Computed values

Within PBEsol, Sn2Ge3Si3 in P3m1 is found to have a formation energy of 0.10 eV per atom.

Within PBE, Ti2WMoAl12 in P4/mmm (remark: doubtful: it includes the strain energy of another functional's geometry) is found to have a formation energy of -0.32 eV per atom.

NiCu in P4/nmm was studied in PBEsol (remark: doubtful: it includes the strain energy of another functional's geometry), where its formation energy equals 0.03 eV per atom.

Within PW91, MnP2FeO6 in R3 (remark: doubtful: it includes the strain energy of another functional's geometry) is found to have a formation energy of -1.52 eV per atom.

Within vdW-DF-C09, CoCu in P2/m (remark: doubtful: it includes the strain energy of another functional's geometry) is found to have a formation energy of 0.14 eV per atom.

Within LDA, Ti2SiGe in Pmmm is found to have a formation energy of -0.58 eV per atom.

Hg2ZnCd3SSe5 in P3m1 was studied in revPBE+D3(BJ), where its formation energy equals -0.42 eV per atom.

Within SevenNet-l3i5 (machine-learned potential), Fe2Ag4GaSi in R-3m is found to have a formation energy of 0.29 eV per atom.

Hf3MoSi4 in Pm was studied in PBE, where its formation energy equals -0.63 eV per atom.

Within PBE, BaAl2TiO6 in P2_1/m (remark: doubtful: it includes the strain energy of another functional's geometry) is found to have a formation energy of -2.71 eV per atom.

Ag6PAs in P4/mmm was studied in PBEsol, where its formation energy equals 0.11 eV per atom.

Within PBE, Ta5O12 in C2 is found to have a formation energy of -2.65 eV per atom.

Ca2TiZrO6 in P4/mcc was studied in SevenNet-l3i5 (machine-learned potential), where its formation energy equals -3.13 eV per atom.

Cu5AuSn2 in Amm2 was studied in SevenNet-0 (machine-learned potential), where its formation energy equals -0.01 eV per atom.

Experiment gives FeTi (Pm-3m) a formation enthalpy of -45 kJ/mol (298 K, solution calorimetry in liquid Al). Within rSCAN, CsCl-type FeTi (remark: doubtful: it includes the strain energy of another functional's geometry) is found to have a formation energy of -0.23 eV per atom.

Within LDA, CuCdSe2 in R3m (remark: doubtful: it includes the strain energy of another functional's geometry) is found to have a formation energy of -0.23 eV per atom.